Calculated properties

DFT-r2SCAN run on Ca5Ga2As6 (space group No. 55), at 2 GPa finished: cell volume per atom = 23.2 Å³ per atom; vs lab value: Ca5Ga2As6 (Pbam) at ambient pressure: volume = 23.90 Å³/atom (diffraction)
r²SCAN+rVV10 run on In2AlN3 (space group P-3m1), at 8 GPa finished: cell volume per atom = 10.7 Å³ per atom